Q: What does DFT-LDA give for NbPt3 (Pm-3m)?
A: The V/N is 15.1 Å^3/atom.
Experimentally, NbPt3 (P21/m) has a volume of 15.35 Å³/atom (diffraction).

Q: What does PET-MAD-S 1.6 (machine-learned potential) give for GaO3Sc (R3c)?
A: The V/N is 10.6 Å^3/atom.

Task: estimate the SG4 result for ordered Sn0.25Ge0.75S0.5Se0.5 (R3m) (at 1.5 gigapascals).
Answer: V/N 20.6 Å^3/atom

Q: What does PET-MAD-S 1.6+D3(BJ) (machine-learned potential) give for ordered Hf0.75Zr0.25O2 (P-4m2) (biaxially strained by -1.5% in the (100) plane)?
A: The V/N is 10.9 Å^3/atom.

Q: What does DFT (PBEsol) give for ordered Cd0.75Hg0.25Se0.75Te0.25 (P3m1)?
A: The V/N is 29.7 Å^3/atom.

Task: estimate the r2SCAN meta-GGA result for Hg7Se4Te3 (R3m).
Answer: V/N 25.6 Å^3/atom

Q: What does SevenNet-0 (machine-learned potential) give for IrSbTe (P213)?
A: The V/N is 22.8 Å^3/atom.

Q: What does HSE06 hybrid DFT give for CsO8P2Rb2Sc (P-3m1)?
A: The V/N is 15.7 Å^3/atom.

Task: estimate the DFT-LDA result for ordered Al0.25Ga0.75N (Amm2).
Answer: V/N 11.3 Å^3/atom

Task: estimate the HSE06 hybrid DFT result for MgHfPtZn (F-43m) (-1.5% biaxial strain in the (001) plane).
Answer: V/N 16.8 Å^3/atom

Q: What does r2SCAN meta-GGA give for O4SiZn2-II?
A: The V/N is 11.4 Å^3/atom.
In the lab, O4SiZn2 (R-3) shows a volume of 12.42 Å³/atom (diffraction).

Task: estimate the r2SCAN meta-GGA result for CScY2Zn (P4/mmm).
Answer: V/N 21.5 Å^3/atom

Task: estimate the DFT (PBEsol) result for SiY (P21/m).
Answer: V/N 21.1 Å^3/atom

Task: estimate the PET-OMat-S+D3(BJ) (machine-learned potential) result for Al3As2P (I-4m2).
Answer: V/N 21.9 Å^3/atom

Task: estimate the rSCAN result for W4C2SiGe (P-6m2).
Answer: V/N 13.0 Å^3/atom

Task: estimate the r2SCAN meta-GGA result for S3Y2 (Fddd).
Answer: V/N 26.1 Å^3/atom
Experiment gives S3Y2 (P21/m) a volume of 23.57 Å³/atom (293 K, diffraction).